First-principles data

α-TiAu, ε_[001] = +2.4%, uniaxial | DFT (r2SCAN) | mean atomic volume: 17 Å³/atom [measured: unstrained TiAu (Pm-3m): volume 17.23 Å³/atom (diffraction)]
ordered SrZn0.5Cd1.5AlSi (space group C2) | DFT (r2SCAN) | mean atomic volume: 22 Å³/atom
MgInGa4S8 (space group F-43m), ε_[111] = -1%, uniaxial | hybrid DFT (HSE06) | mean atomic volume: 20 Å³/atom
CdZn6S7 (space group R3m) | PET-OMAD-S (machine-learned potential) | mean atomic volume: 20 Å³/atom
Tl5P3S3 (space group Pmm2) | DFT (r2SCAN) | mean atomic volume: 29 Å³/atom
NaBe4P3 (space group R-3m) | MS1 | mean atomic volume: 14 Å³/atom
KLuSe2 (space group P-3m1) | PET-MAD-S 1.6 (machine-learned potential) | mean atomic volume: 28 Å³/atom
LaRhP (space group I41md), ε_[110] = -0.8%, uniaxial | MACE-MPA-0 (machine-learned potential) | mean atomic volume: 20 Å³/atom
InAlCl6 (space group C2), +0.5% biaxial strain in the (001) plane | rVV10 | mean atomic volume: 25 Å³/atom
TiTaSi3C5 (space group P3m1) | DFT (PBEsol) | mean atomic volume: 12 Å³/atom
LaScTa2O8 (space group C2) | DFT (PBEsol) | mean atomic volume: 12 Å³/atom
MgZr2Sn (space group P4/mmm) | DFT (r2SCAN) | mean atomic volume: 22 Å³/atom